Calculated properties

| Formula | Space group | Case | Method | Remark | Result | experiment |
|---|---|---|---|---|---|---|
| vacancy-ordered double perovskite Cs2PbCl6(111) surface | Fm-3m, #225 | 6.3 Å thick | PBE0@PBE | - | ionization potential 8.38 eV | - |
| CdZnS2 | P3m1 | neutral Cd vacancy, 36-atom cell | DFT-PBE | - | mean outward shift of the defect site's first shell of neighbours -0.148 Å; largest shift of a host atom 0.214 Å | - |
| CuAl2-type Zr2Rh | - | Au on the Rh site (AuRh), 1 out of 8 | DFT-r2SCAN | - | lattice constant a 6.540 Å; lattice constant c 5.600 Å; mean distance from the doped site to its 10 nearest neighbours 2.857 Å; change in volume per atom 0.531 % | - |
| NiGa2S4 | C2/m, #12 | neutral Ga self-interstitial (Ga_i), calculated in a cell of 28 atoms | DFT (LDA) | doubtful: the moment doesn't fit the electron count, so bands are partly filled on this k-mesh | theoretical gap between filled and empty levels 0.000 eV | - |
| CdZn4SSe4 | Imm2, #44 | - | PET-MAD-S 1.6+D3(BJ) (machine-learned potential) | - | energy of formation -0.86 eV per atom | - |
| InAlAsSb | R3m | (11-20) surface, 6.4 Å film | DFT-PBEsol | - | mean distance to the nearest neighbour 2.570 Å; distance between the film's outermost nuclei 5.175 Å; shortest distance between two atoms 2.465 Å | - |
| rock-salt HfC | - | neutral C self-interstitial (C_i), supercell of 32 atoms, under carbon-rich conditions | DFT-r2SCAN | - | defect formation energy 4.23 eV | - |
| Sn3ZnO4 | Pmm2, #25 | - | HSE03 | - | theoretical widest gap near the Fermi level 0.929 eV; theoretical gap between filled and empty levels 0.929 eV | - |
| SnSiC2 | P3m1, #156 | In on the Sn site (InSn) (site 2 of 3), 1 out of 12 | DFT-PBE | - | theoretical widest gap near the Fermi level 0.995 eV; theoretical gap between filled and empty levels 0.000 eV | - |
| CaZnO2 | P3m1, #156 | - | DFT (LDA) | - | theoretical widest gap near the Fermi level 2.211 eV; theoretical gap between filled and empty levels 2.211 eV | - |
| CdHg4S5 | I-4m2, #119 | - | Stillinger-Weber (force field) | - | elastic constant C44 32.14 GPa; Poisson's ratio (Hill average) 0.321; longitudinal speed of sound in a polycrystal 3.809 km/s; transverse speed of sound in a polycrystal 1.956 km/s; elastic Debye temperature 222.9 K | - |
| NbSi4C5 | Cm, #8 | - | DFT-PBE | - | density of states within about 0.4 eV of the Fermi level 0.222 states/eV per atom | - |
| Sc3GaN4 | P4/mmm, #123 | neutral missing Ga atom (VGa), 32 atoms per supercell, pure elements as reference | DFT-r2SCAN | - | defect formation energy 5.02 eV | - |
| SnBiSbTe4 | R3m, #160 | neutral Sn antisite on the Bi site (SnBi), 28 atoms per supercell, pure elements as reference | r2SCAN+rVV10 | doubtful: it includes the strain energy of another functional's geometry | defect formation energy 0.12 eV | - |
| γ-MoC(11-20) surface | - | 7.3 Å thick | PET-MAD-S 1.6 (machine-learned potential) | - | surface energy 3.50 J/m² | - |
| Li2CaSiO4(100) surface | I-42m, #121 | 10.0 Å thick | DFT-PBEsol | - | ionization potential 6.87 eV | - |
| HfTiN2 | P1, #1 | neutral missing Hf atom (VHf) (site 3 of 3), calculated in a cell of 24 atoms | DFT-PBE | - | mean outward shift of the defect site's first shell of neighbours 0.076 Å; largest shift of a host atom 0.111 Å | - |
| MnP | Pnma | (100) surface, 10.3 Å film | CHGNet 0.3.0 (machine-learned potential) | - | surface energy 1.24 J/m² | - |
| Si2GeO6 | C222, #21 | - | DFT-PBE | doubtful: the cell and its end members may not have kept one structure | energy of mixing from SiO2 and GeO2 in the P6222 structure 4.022 meV/atom | - |
| body-centered cubic Nb | - | - | DFT-r2SCAN | - | volume 18.3 Å³ per atom | volume = 18.07 Å³/atom (diffraction) |
| tetragonal SiS2(110) surface | - | 9.7 Å thick | HSEsol | - | ionization potential 7.48 eV | - |
| alpha′-Ag3In | - | - | DFT (LDA) | doubtful | density of states within about 0.2 eV of the Fermi level 0.319 states/eV per atom | - |
| InGa3PSb3 | Cm, #8 | - | DFT-PBEsol | - | energy of formation -0.11 eV per atom | - |
| GeSiO4 | P21/c, #14 | - | DFT-PBE | - | volume 8.9 Å³ per atom | - |